At the DFT (PBEsol) level, Si (Ia-3, cubic) shows a V/N of 18.0 Å3/atom. When Si (Ia-3) is measured, the volume is 18.26 Å³/atom (diffraction).
According to DFT (PBEsol), the (100) surface of MoSi2-type Au2Al (I4/mmm) (10.0 Å film) has a calculated band gap of 0.00 eV. Experimentally, bulk Au2Al (phase not stated) has a band gap of 0 eV (metallic, no gap).
According to HSE06 hybrid DFT, a substitutional Zr impurity at the Sc site in Sc2C (P-3m1, trigonal) (substituted fraction x = 1/18) has a near-Fermi-level density of states (DOS, window half-width ≈ 0.4 eV) of 0.572 states/eV per atom.
According to r2SCAN meta-GGA, a neutral Pd vacancy defect in PtPdNi4 (F-43m, cubic) (supercell size: 24 atoms, reference: pure elements) has an E_form of 1.66 eV.
At the r²SCAN+rVV10+SOC level, Ca2SnTe3 (Immm, orthorhombic) shows an electron band mass of 0.13 m0.
At the DFT-LDA level, Ca4In2O(001) surface (I41/amd, tetragonal) (6.8 Å thick) shows an electron work function of 3.31 eV.
At the HSE12s level, V4Ru4Ir5 (I4/m, tetragonal) shows a near-Fermi-level density of states (DOS, window half-width ≈ 0.4 eV) of 0.580 states/eV per atom.
At the HSE06 hybrid DFT level, a neutral Zn vacancy defect in CuZn2Al (I4/mmm, tetragonal) (36 atoms per supercell) shows a near-Fermi-level density of states (DOS, window half-width ≈ 0.4 eV) of 0.284 states/eV per atom.
At the DFT (PBEsol) level, Cu2GeS3(100) surface (Imm2, orthorhombic) (9.4 Å thick) shows an electron affinity (EA) of 4.92 eV.
According to DFT (PBEsol), Ca4PdAu3Al4Ge4 (R3m, rhombohedral) has a V/N of 21.0 Å3/atom.
According to DFT (PBEsol), Zn3Cd5S8 (Cm) has an electron band mass of 0.13 m0.
At the HSE06 hybrid DFT level, Li2TiN2 (P-3m1, trigonal) shows a ΔE_f of -1.15 eV per atom.
According to HSE06 hybrid DFT, a substitutional Al impurity at the Si site in V5RuSi2 (P-4m2, tetragonal) (substituted fraction x = 1/8) has a near-Fermi-level density of states (DOS, window half-width ≈ 0.4 eV) of 0.362 states/eV per atom.
According to SevenNet-0 (machine-learned potential), AlIn3N4 (Pm-3m, cubic) has a V/N of 12.2 Å3/atom.
According to r²SCAN+SOC, the neutral C self-interstitial in Hf6CN2 (P-31m, trigonal) (27 atoms per supercell) has a near-Fermi-level density of states (DOS, window half-width ≈ 0.4 eV) of 0.500 states/eV per atom.
At the HSEsol+SOC level, KHg2AlS4 (I222, orthorhombic) shows an electron band mass of 0.29 m0.
According to DFT (PBEsol), PtRh2S4 (I41/amd) has a near-Fermi-level density of states (DOS, window half-width ≈ 0.4 eV) of 0.513 states/eV per atom.
According to PET-OMat-S (machine-learned potential), a neutral Si vacancy defect (5-fold site) in ThRuSi3 (I4mm, tetragonal) (supercell size: 25 atoms, reference: pure elements) has an E_form of 2.28 eV.
At the HSE06 hybrid DFT level, Cd3S2Te (P63mc, hexagonal) shows a V/N of 28.5 Å3/atom.
At the DFT (PBEsol) level, Pt3PdNi4(110) surface (P4mm, tetragonal) (3.8 Å thick) shows a calculated band gap of 0.00 eV.
At the HSE06 hybrid DFT level, Ge substituting for Bi in a sheet of SiBiTe3 (1 in 6) shows an ionisation energy of 5.45 eV.
At the HSE06 hybrid DFT level, neutral antisite In on the Ti sublattice in TiPdIn (P63/mmc, hexagonal) (supercell size: 36 atoms, reference: pure elements) (remark: doubtful: it includes the strain energy of another functional's geometry) shows an E_form of 0.65 eV.
According to BEEF-vdW, a substitutional Bi impurity at the Sn site (4-fold site) in La2Rh4GaSn3 (C222, orthorhombic) (substituted fraction x = 1/9) (remark: doubtful: it includes the strain energy of another functional's geometry) has a substitution energy E_sub of 0.60 eV.
At the r2SCAN meta-GGA level, Sc6ZnTe2 (P-62m, hexagonal) shows a near-Fermi-level density of states (DOS, window half-width ≈ 0.4 eV) of 1.033 states/eV per atom.
At the r2SCAN meta-GGA level, Tl2CdGeSe4(001) surface (I-42m, tetragonal) (16.7 Å thick) shows an E_surf of 0.76 J m⁻².
According to r²SCAN+SOC, a neutral Sb vacancy defect (next to 10 Ti) in Ti10CuSb5 (C2, monoclinic) (32 atoms per supercell) has a near-Fermi-level density of states (DOS, window half-width ≈ 0.4 eV) of 0.922 states/eV per atom.
At the DFT (PBEsol) level, Cs2LaAgI6(10-10) surface (P-3m1, trigonal) (7.2 Å thick) shows an ionisation energy of 5.07 eV.
According to PBEsol+DMFT, the (001) surface of Cr2AgS4 (C2/m) (5.3 Å film) has a max. long-lived d moment (PM state) of 0.499 μ_B, a highest instantaneous on-site magnetic moment of the d electrons of 1.952 μ_B and an effective mass enhancement of 1.382.
At the HSE06 hybrid DFT level, the (111) surface of Mg2Rh6C (Fm-3m) (18.1 Å film) shows a calculated band gap of 0.00 eV.
According to DFT (PBEsol), the (001) surface of ZrPdSb (Pnma) (11.9 Å film) has a near-Fermi-level density of states (DOS, window half-width ≈ 0.2 eV) of 0.635 states/eV per atom.
At the r²SCAN+rVV10 level, Ag2PbMnCl6(11-20) surface (R-3, rhombohedral) (13.3 Å thick) (remark: doubtful: the result may have an error that comes from the set-up or the analysis) shows a highest spin magnetic moment among all atomic sites of 4.559 μ_B.
At the PET-OMat-S (machine-learned potential) level, TaFe4Al3 (P4/mmm, tetragonal) shows a lowest zone-centre optic mode frequency (negative when imaginary) of 91.90 cm^-1.